Computed values

According to r2SCAN, cubic CaTiO3 [Pm-3m] (-1% biaxial strain in the (001) plane) has a volume of 11 Å³ per atom. Experimentally, unstrained CaTiO3 (Pnma) has a volume of 11.18 Å³/atom (diffraction). At the SevenNet-0 (machine-learned potential) level, InAlNSb [R3m] shows a volume of 22 Å³ per atom. According to GFN1-xTB (tight binding), ordered In₀.₂Ga₀.₈As [Imm2] (ε_biax = -1% in the (001) plane) has a volume of 24 Å³ per atom. At the PET-OMat-S (machine-learned potential) level, LaY₃O₆ [R3] (ε_biax = +1.2% in the (0001) plane) shows a volume of 16 Å³ per atom. At the PBE level, TiNbCl6 [Fm-3m] (at 4 GPa) shows a volume of 27 Å³ per atom. According to r2SCAN, indium mononitride (InN) has a volume of 16 Å³ per atom. Experiment gives it a volume of 15.39 Å³/atom (diffraction). According to PBEsol, TiIrCo₂Si₄ [Pm] (P = 8 GPa) has a volume of 12 Å³ per atom. At the r2SCAN level, calcium tellurate (CaTeO₄) [Cmcm] shows a volume of 15 Å³ per atom. When CaTeO4 (Pna21) is measured, the volume is 16.87 Å³/atom (293 K, diffraction). According to PET-OMat-S (machine-learned potential), CoAl₃ [P6̄m2] has a volume of 14 Å³ per atom. According to PBEsol, BaSrBi6 [P4/mmm] (-1% uniaxial strain along [100]) has a volume of 32 Å³ per atom. At the PBEsol level, Mg₄As₂Se [P6̄m2] shows a volume of 27 Å³ per atom. According to PET-OMAD-S (machine-learned potential), BaCuF₄ [Cmc2₁] ([001] axis strained uniaxially by -1%) has a volume of 14 Å³ per atom. When unstrained BaCuF4 (Cmc21) is measured, the volume is 14.46 Å³/atom (diffraction). At the PBEsol level, L21 Co₂MnGa shows a volume of 11 Å³ per atom. At the PET-MAD-S 1.6 (machine-learned potential) level, ScInN2 [P4/mmm] shows a volume of 12 Å³ per atom. At the PBEsol level, InCuNiSn [F-43m] shows a volume of 17 Å³ per atom. At the r2SCAN level, Na₃F₂Cl [C2/c] shows a volume of 16 Å³ per atom.